Within PET-OMAD-S (machine-learned potential), BiNb2SbS4 [P-3m1] is found to have a shear modulus (Hill average) of 23.85 GPa, a Young's modulus (Hill average) of 65.24 GPa, an elastic constant C11 of 139.3 GPa, an elastic constant C12 of 61.90 GPa, an elastic constant C13 of 34.49 GPa and an elastic constant C33 of 200.9 GPa.
ordered In0.5Al0.5Sb [Pmn2_1] was studied in SevenNet-l3i5+D3(BJ) (machine-learned potential), where its volume equals 31.8 Å³/atom.
Within r2SCAN meta-GGA, InAl2As2Sb [Imm2] (-1% uniaxial strain along [001]) is found to have an electron effective mass of 0.09 m_e.
Within rev-vdW-DF2, TiVGe4 [F222] (-1.6% uniaxial strain along [100]) is found to have a theoretical band gap of 0.00 eV.
Within revPBE, ReTe2 [P-3m1] is found to have a density of states within about 0.2 eV of the Fermi level of 0.624 states/eV per atom, a mean Fermi velocity of 3.559 10⁵ m/s, a spin polarisation near the Fermi level of 60.12 % and a largest spin moment on one atom of 0.987 μB.
Within DFT (PBEsol), PbGe3 [P-4m2] is found to have a bulk modulus of 51 GPa.
Within PET-OMat-S (machine-learned potential), InAl2Bi3 [P3m1] is found to have an elastic constant C44 of 15.39 GPa, a Poisson's ratio (Hill average) of 0.285, a longitudinal speed of sound in a polycrystal of 3.076 km/s, a transverse speed of sound in a polycrystal of 1.687 km/s and an elastic Debye temperature of 169.9 K.
MgHf2O5 [Cmcm] was studied in r2SCAN meta-GGA, where its formation energy equals -3.55 eV/atom.
Ni3Cu3Sn2 [Amm2] (-4.5% biaxial strain in the (001) plane) was studied in DFT (PBE), where its lattice constant a equals 4.120 Å, its lattice constant b equals 5.203 Å, its lattice constant c equals 9.959 Å, its density equals 9.398 g/cm³, its mean distance to the nearest neighbour equals 2.544 Å and its shortest distance from Sn to its first shell of neighbours equals 2.603 Å.
Within SevenNet-0 (machine-learned potential), magnesium silicide [Fm-3m] is found to have a longitudinal speed of sound in a polycrystal of 6.475 km/s, a transverse speed of sound in a polycrystal of 3.315 km/s and an elastic Debye temperature of 397.8 K. Measurements on it find a Debye temperature of 578 K (from elastic constants, from measured elastic constants).
Within GLLB-SC, ordered Ba0.5Sr0.5TiO3 [I4mm] (+2.4% biaxial strain in the (001) plane, other dimensions held) is found to have an electron effective mass of 0.86 m_e.
Within MS2, Pb3Ge5 [P3m1] is found to have a formation energy of 0.27 eV/atom.
Within vdW-DF-cx, Ta3PtSi4 [Pm] is found to have a density of states within about 0.2 eV of the Fermi level of 0.497 states/eV per atom.
ordered WS1.25Se0.75 [Pm] (Pm order with 25% unlike pairs) was studied in r2SCAN0, where its theoretical band gap equals 2.07 eV.
Within MACE-MPA-0 (machine-learned potential), IrHf2TaO8 [Cmm2] is found to have a volume of 12.2 Å³/atom.
Within DFT (PBEsol), NaO [Immm] is found to have an electron effective mass of 0.76 m_e.
Within DFT (PBE), CuMgS2 [P-4m2] is found to have a lowest optical phonon at the zone centre (negative if imaginary) of 99.51 cm⁻¹.
Within DFT (PBEsol), dilead molybdate [C2/m] is found to have an electron effective mass of 1.07 m_e.
Within r2SCAN meta-GGA, SnTiO3 [Imma] (remark: doubtful) is found to have an electron effective mass of 0.79 m_e.
CaSe3 [Pmm2] was studied in DFT (PBEsol) (remark: doubtful), where its density of states within about 0.2 eV of the Fermi level equals 0.169 states/eV per atom.
Within DFT (PBEsol), YScAlN3 [C2/m] is found to have a volume of 11.4 Å³/atom.
Li3Ga [Fm-3m] was studied in DFT (PBEsol), where its lowest optical phonon at the zone centre (negative if imaginary) equals 207.0 cm⁻¹.
Within LAK, LaPd2Ga3 [P6/mmm] (-1.2% biaxial strain in the (10-10) plane) is found to have a theoretical band gap of 0.00 eV.
Within PET-OMat-S (machine-learned potential), PdIrSi [P-62m] (remark: without LO-TO splitting) is found to have a highest zone-center phonon of 379 cm-1.
YHfC4 [Pmmm] (+1% biaxial strain in the (001) plane) was studied in DFT (PBEsol), where its volume equals 10.3 Å³/atom.
Within r2SCAN+D3(BJ)-ATM, Si2CO6 [C222] is found to have a theoretical band gap of 6.70 eV.
Within DFT (PBE), Cd2InC [Cmcm] is found to have a density of 6.667 g/cm³, a mean distance to the nearest neighbour of 2.493 Å, a lattice constant a of 3.994 Å, a lattice constant b of 21.12 Å, a lattice constant c of 4.153 Å and a mean distance from the C site to its 6 nearest neighbours of 2.504 Å.
Within DFT (PBE), In2Ga2AsBi3 [R3m] (on the lattice of In2Ga2AsSb3) is found to have a theoretical band gap of 0.00 eV.
Within PBE+U, Li10CoSn3O12 [C2] is found to have a formation energy of -2.10 eV/atom.
AgSbS2 [R3m] was studied in DFT (PBE), where its electron effective mass equals 0.17 m_e.
mercury [P6_3/mmc] was studied in DFT (PBE) (remark: doubtful: it relaxed to a cell whose proportions differ from the given one's by over 8%), where its volume equals 31.5 Å³/atom. In the lab, Hg (P21/c) shows a volume of 45.13 Å³/atom (diffraction).
Within PBE+D3(BJ), Sb4SeTe5 [R-3m] (-1.5% biaxial strain in the (001) plane) is found to have an energy relative to the unstrained cell of 3.330 meV/atom and a mean in-plane stress, positive in tension of -1.175 GPa.